* AlTaO4 [Pbcn], electrons: r²SCAN+SOC maximum PF/τ at 300 K 13 ×10¹⁰ W/(m K² s), maximum PF/τ at 600 K 22 ×10¹⁰ W/(m K² s), maximum PF/τ at 900 K 27 ×10¹⁰ W/(m K² s)
* thiospinel CuTi2S4 [Fd-3m]: DFT (r2SCAN) nearest-neighbour bond length d(Cu–S) 2.24 Å, nearest-neighbour bond length d(Ti–S) 2.45 Å
* ordered Hg0.25Zn0.75S [P-43m], p-type conduction: r²SCAN+SOC maximum PF/τ at 300 K 19 ×10¹⁰ W/(m K² s), maximum PF/τ at 600 K 52 ×10¹⁰ W/(m K² s), maximum PF/τ at 900 K 89 ×10¹⁰ W/(m K² s)
* Ca3Ga3TaSi2O14 [P321]: DFT (r2SCAN) elastic modulus c11 160 GPa, elastic modulus c12 77.6 GPa, elastic modulus c13 80.3 GPa, elastic modulus c33 229 GPa, elastic modulus c44 31.6 GPa, elastic modulus c14 -0.6 GPa; vs experimental value: C11 = 159.8 GPa (4.2 K, ultrasonic pulse-echo), C12 = 83.15 GPa (4.2 K, ultrasonic pulse-echo), C13 = 70.6 GPa (4.2 K, ultrasonic pulse-echo), C33 = 227.3 GPa (296 K, at constant electric field), C44 = 39.02 GPa (4.2 K, ultrasonic pulse-echo)
* Ba2Mg(BO3)2 [R-3m]: DFT (r2SCAN) total (electronic + ionic) dielectric constant 11.3
* Dy2Tc2O7 [Fd-3m]: DFT (r2SCAN) max. phonon frequency 761 cm-1, average phonon frequency ⟨ω⟩ 345 cm-1, Debye temperature from the mean lattice vibrational frequency 663 K, maximum phonon gap 40 cm-1, vibrational zero-point energy 64.2 meV per atom, specific heat capacity at constant volume cV (T = 298 K) 0.336 J/g·K
* BaTeF6 [Fdd2]: DFT (r2SCAN) F_vib including zero-point energy at 50 K 44 meV per atom, F_vib including zero-point energy at 100 K 40 meV per atom, F_vib including zero-point energy at 200 K 22 meV per atom, F_vib including zero-point energy at 298 K -5 meV per atom, F_vib including zero-point energy at 600 K -127 meV per atom, F_vib including zero-point energy at 1000 K -347 meV per atom
* KDyS2 [R-3m], p-type conduction: r²SCAN+SOC thermoelectric power (TEP) at 300 K with doping of 1e+18 per cubic centimetre 497 μV/K, thermoelectric power (TEP) at 300 K with doping of 1e+19 per cubic centimetre 305 μV/K, thermoelectric power (TEP) at 300 K with doping of 1e+20 per cubic centimetre 152 μV/K, thermoelectric power (TEP) at 300 K with doping of 1e+21 per cubic centimetre 48 μV/K